At the HSE12s level, cubic FeSi [Pm-3m] ((110)-plane biaxial strain: +1%) (remark: without LO-TO splitting) shows a maximum zone-center phonon frequency (no LO-TO splitting) of 346 1/cm. In experiments on unstrained FeSi (cubic B20, P213), the highest zone-centre phonon is 436 cm⁻¹ (Raman scattering). At the rVV10 level, ZrNbSe2Te2 [P2/m] shows an average Nb-site bond length (6 nearest neighbors) of 2.794 Å. At the HSE12s level, rhombohedral MgCdZnS3 [R3m] (under uniaxial strain of +1% in the [11-20] direction) shows a calculated VBM–CBM gap of 2.95 eV. At the DFT-LDA level, orthorhombic GaAlPBi [Pmm2] shows a ΔE_f of -0.12 eV per atom. At the MACE-MPA-0 (machine-learned potential) level, monoclinic TiW2NbC2 [Pm] shows an incompressibility of 277 GPa. At the BEEF-vdW level, cubic KRbSe [F-43m] (remark: doubtful) shows a harmonic average of the effective mass of holes over crystal directions of 2.992 m0. According to PET-OMAD-S (machine-learned potential), gamma TiAl (remark: without LO-TO splitting) has a maximum zone-center phonon frequency (no LO-TO splitting) of 303 1/cm. At the HSE level, tetragonal TaMo7 [I4/mmm] (remark: doubtful: the k-mesh, or the interpolation on it, may be too coarse) shows an electronic DOS in a window of about ±0.2 eV centered on the Fermi energy of 0.463 states/eV per atom. At the HSE level, rhombohedral Zr2InN [R-3m] shows a softest optical mode frequency at q = 0 (negative if unstable) of 90.62 1/cm. At the GGA-PBEsol level, rhombohedral Pb3Sn2S3Se2 [R3m] shows a volume per atom of 25.9 Å³ per atom. According to MS2, AlTe [Fm-3m] (on the lattice of GaTe) has an electronic DOS in a window of about ±0.2 eV centered on the Fermi energy of 0.428 states/eV per atom and an average Fermi velocity of 10.11 10⁵ m/s. According to r²SCAN, monoclinic Ge2SnS2Se [Cm] (remark: doubtful: it relaxed to a cell whose proportions differ from the given one's by over 8%) has a volume per atom of 23.8 Å³ per atom.